- Ce2PtRh5B2 (I4/mmm, tetragonal): PBEsol a 5.955 Å, length of lattice vector c 8.386 Å, ρ 11.29 g/cc, ⟨dNN⟩ 2.269 Å
- Cs2AgBiBr6 (Fm-3m), at 1.5 GPa: PBEsol a 11.01 Å, ρ 5.290 g/cc, ⟨dNN⟩ 2.947 Å, minimum first-shell coordination distance d_min of Cs 3.892 Å, distance from Cs to its farthest first-shell neighbor 3.892 Å, volume change -4.760 %; vs experimental value: Cs2AgBiBr6 (cubic double perovskite, Fm-3m) at ambient pressure: a = 11.25 Å (single crystal, 298 K)
- AgSb2F12 (P-1), +1.6% biaxial strain in the (001) plane: r2SCAN+D3(BJ) a 5.157 Å, unit cell dimension b 5.511 Å, length of lattice vector c 8.520 Å, ρ 4.479 g/cc, ⟨dNN⟩ 1.913 Å, minimum first-shell coordination distance d_min of Ag 2.113 Å; vs experimental value: AgSb2F12 (P-1): a = 5.224, b = 5.467, c = 8.779 Å (single crystal, single-crystal X-ray diffraction, on the paper's own axes)
- Sc6Zn4CdSi (Cmmm, orthorhombic): r2SCAN a 4.713 Å, unit cell dimension b 14.24 Å, length of lattice vector c 6.729 Å, ρ 4.939 g/cc, ⟨dNN⟩ 2.828 Å
- Pt5PbGe (P4/mmm, tetragonal): PBEsol a 4.020 Å, length of lattice vector c 7.198 Å, ρ 17.92 g/cc, ⟨dNN⟩ 2.600 Å
- Sr2Pt3AuSn4 (P-4m2, tetragonal): r2SCAN a 4.697 Å, length of lattice vector c 10.71 Å, ρ 10.07 g/cc, ⟨dNN⟩ 2.850 Å
- TiPt2S2Se4 (P3m1, trigonal), at 1 GPa: r2SCAN+D3(BJ) a 3.614 Å, length of lattice vector c 16.00 Å, ρ 7.508 g/cc, ⟨dNN⟩ 2.469 Å, minimum first-shell coordination distance d_min of Se 2.479 Å, distance from Se to its farthest first-shell neighbor 2.585 Å
- CaLaGaSi (Amm2): r2SCAN a 4.094 Å, unit cell dimension b 4.557 Å, length of lattice vector c 11.15 Å, ρ 4.418 g/cc, ⟨dNN⟩ 2.860 Å
- Ta3WTi2C6 (P-3m1, trigonal): r2SCAN a 3.117 Å, length of lattice vector c 15.23 Å, ρ 11.59 g/cc, ⟨dNN⟩ 2.194 Å
- NbOBrI2 (C2/m, monoclinic), +0.5% biaxial strain in the (010) plane: r2SCAN+D3(BJ) a 14.21 Å, unit cell dimension b 3.848 Å, length of lattice vector c 12.27 Å, ρ 4.950 g/cc, ⟨dNN⟩ 2.376 Å, minimum first-shell coordination distance d_min of Nb 1.928 Å
- MgHg2Zn3S6 (Pmm2), at 2 GPa: HSE06 a 3.927 Å, unit cell dimension b 3.931 Å, length of lattice vector c 16.84 Å, ρ 5.201 g/cc, ⟨dNN⟩ 2.385 Å, ⟨dNN⟩ (S site, 4-fold coordination) 2.417 Å
- UPt4B (P6/mmm), +0.5% biaxial strain in the (11-20) plane: PBEsol a 5.365 Å, length of lattice vector c 7.695 Å, ρ 17.91 g/cc, ⟨dNN⟩ 2.436 Å, minimum first-shell coordination distance d_min of Pt 2.194 Å, distance from Pt to its farthest first-shell neighbor 3.109 Å
- Ta4WMo3 (Pmmm, orthorhombic): r2SCAN a 3.221 Å, unit cell dimension b 4.560 Å, length of lattice vector c 9.103 Å, ρ 14.85 g/cc, ⟨dNN⟩ 2.785 Å
- TaMoCo10 (R-3): PBEsol a 4.356 Å, length of lattice vector c 24.38 Å, ρ 10.77 g/cc, ⟨dNN⟩ 2.445 Å
- C5H3I2N (Fmm2, orthorhombic), +1.5% uniaxial strain along [100]: HSE06+D3 a 7.104 Å, unit cell dimension b 17.24 Å, length of lattice vector c 6.217 Å, ρ 2.887 g/cc, ⟨dNN⟩ 1.332 Å, minimum first-shell coordination distance d_min of C 1.080 Å; vs experimental value: C5H3I2N (Fmm2): a = 6.804, b = 17.011, c = 6.196 Å (148 K, diffraction, on the paper's own axes)
- Fe2Cr3O8 (R3m, rhombohedral): PBEsol a 5.800 Å, length of lattice vector c 13.88 Å, ρ 4.874 g/cc, ⟨dNN⟩ 1.892 Å
- AgTi7 (Fm-3m, cubic): r2SCAN a 8.206 Å, ρ 5.325 g/cc, ⟨dNN⟩ 2.901 Å
- WMoO6 (Cmmm, orthorhombic): r2SCAN a 7.393 Å, unit cell dimension b 12.81 Å, length of lattice vector c 7.602 Å, ρ 5.201 g/cc, ⟨dNN⟩ 1.900 Å
- MnPd4CuGa2 (P4/mmm), at 3 GPa: PBEsol a 4.399 Å, length of lattice vector c 5.629 Å, ρ 10.42 g/cc, ⟨dNN⟩ 2.611 Å, minimum first-shell coordination distance d_min of Mn 2.613 Å, distance from Mn to its farthest first-shell neighbor 3.111 Å
- BaSrBi4O8 (Cm, monoclinic): r2SCAN+D3(BJ) a 19.42 Å, unit cell dimension b 4.384 Å, length of lattice vector c 6.080 Å, ρ 7.636 g/cc, ⟨dNN⟩ 2.142 Å, conventional unit-cell parameter β 92.80 degrees
- Rb2CuNiCl6 (P-3m1, trigonal), +1% biaxial strain in the (0001) plane: r2SCAN a 7.030 Å, length of lattice vector c 5.888 Å, ρ 3.334 g/cc, ⟨dNN⟩ 2.631 Å, minimum first-shell coordination distance d_min of Cl 2.407 Å, distance from Cl to its farthest first-shell neighbor 2.428 Å
- TiCo5Al4 (P4/mmm, tetragonal), +1% uniaxial strain along [110]: PBEsol a 2.890 Å, length of lattice vector c 14.01 Å, ρ 6.393 g/cc, ⟨dNN⟩ 2.460 Å, minimum first-shell coordination distance d_min of Al 2.451 Å, distance from Al to its farthest first-shell neighbor 2.890 Å
- Sn3Pb3S2Te4 (Pm, monoclinic), -1% uniaxial strain along [100]: HSE06 a 7.591 Å, unit cell dimension b 4.422 Å, length of lattice vector c 11.12 Å, ρ 6.909 g/cc, ⟨dNN⟩ 2.904 Å, minimum first-shell coordination distance d_min of Sn 2.675 Å
- Pd4Cu3Sn2 (C2/m, monoclinic): r2SCAN a 8.264 Å, unit cell dimension b 4.077 Å, length of lattice vector c 8.199 Å, ρ 10.52 g/cc, ⟨dNN⟩ 2.649 Å, conventional unit-cell parameter β 102.5 degrees